First-principles data

formula & space group & case & method & remark & net spin moment [μB/atom] & observed \\
\hline
F1 H7 Ti4 & P-43m & - & DFT (PBEsol) & - & 0.14 & - \\
PuSb & Fm-3m & - & PBEsol+SOC & - & 2.33 & net moment 0.335 μB/atom (by magnetisation measurements) \\
Cs1 S1 Se2 V1 & P-1 & (010) facet, 19.7 Å film & HSE06 hybrid DFT & - & 0.27 & - \\
Fe2GeSi & P4/mmm & (110) surface, 3.9 Å film & DFT (PBEsol) & - & 0.70 & - \\
IrCo4Ni3 & P3m1 & (11-20) surface, 3.8 Å film & DFT (PBEsol) & - & 1.19 & - \\
Au2 Pt3 & - & (0001) thin film, about 12 Å thick ({111} on the underlying cubic axes), with Ni for the outermost Pt & r2SCAN meta-GGA & doubtful & 0.40 & - \\
Ni1 O4 W1 & P2_1/c & (001) facet, 5.0 Å film & PBEsol+U & - & 0.33 & - \\
Co2 Ni4 Pd3 & C2/m & (001) facet, 5.5 Å film & r2SCAN meta-GGA & - & 0.95 & - \\